Calculations on Mn2PtFe (F-43m) with SevenNet-0 (machine-learned potential) yield a V/N of 14 Å³/atom.

With DFT-PBE, we obtain for Pb3ZrPtSe7 (I4mm) a density of states within about 0.4 eV of the Fermi energy of 0.331 states/eV per atom.

Calculations on Sn2CSi5 (Cmm2) with DFT-r2SCAN yield a V/N of 20 Å³/atom.

With DFT-PBE, we obtain for Hf3SrBa2O9 (Cmmm) (on the lattice of Ba2SrTi3O9) a calculated bandgap of 3.8 eV.

With DFT-PBEsol, we obtain for Ag2H2OSe (Pm) an a-axis length of 4.204 Å, a lattice parameter b of 4.207 Å, a c lattice constant of 5.005 Å, a density of 5.939 g/cm3, an avg. NN distance rNN of 1.566 Å and a β (conventional cell) of 99.03 °.

Calculations on perovskite CrYO3 (+2% biaxial strain in the (100) plane) with MACE-MPA-0+D3(BJ) (machine-learned potential) (remark: not the ground state) yield a V/N of 12 Å³/atom.

Calculations on HfTaFe4 (P63mc) with DFT-PBEsol (remark: doubtful: it includes the strain energy of another functional's geometry) yield a ΔEf of -0.3 eV/atom.

Calculations on CuAgS (Cmcm) with DFT-r2SCAN yield a distance from copper to the furthest atom in its first coordination sphere of 2.280 Å.

With PBEsol+D3(BJ), we obtain for wurtzite HgTe (P63mc) a V/N of 34 Å³/atom. Experimentally, HgTe (F-43m) has a volume of 33.50 Å³/atom (diffraction).

With DFT-r2SCAN, we obtain for Ti2SrGeO6 (P4/mmm) (remark: doubtful) an electron effective mass m* of 0.63 m_0.

Calculations on ReSSe (R3m) with optB88-vdW yield a single-crystal elastic constant C13 of 34.98 GPa, a single-crystal elastic constant C33 of 55.24 GPa, a single-crystal elastic constant C44 of 8.46 GPa and a Poisson's ratio from the Hill-averaged bulk and shear moduli of 0.329.

With DFT-r2SCAN, we obtain for Cs3TaO8 (I-42m) (+3% biaxial strain in the (110) plane, other dimensions held) a total energy per atom referenced to zero strain of 4.956 meV atom⁻¹ and a direction-averaged in-plane stress σip (positive for tension) of 1.577 GPa.

With PET-OMat-S (machine-learned potential), we obtain for Pt2P (Fm-3m) (remark: doubtful: the cell is unstable against strain in DFT) a single-crystal elastic constant C11 of 81.17 GPa, a single-crystal elastic constant C12 of 236.3 GPa and a single-crystal elastic constant C44 of 28.42 GPa.

With optB88-vdW, we obtain for a freestanding sheet of HfS2 a conduction band minimum below the vacuum level of 5.3 eV.

With PBE+D3(BJ), we obtain for In2CaSi2 (P4mm) a calculated bandgap of 0.0 eV.

With MACE-MPA-0 (machine-learned potential), we obtain for Ga6P2NAs3 (P31m) a ΔEf of -0.3 eV/atom.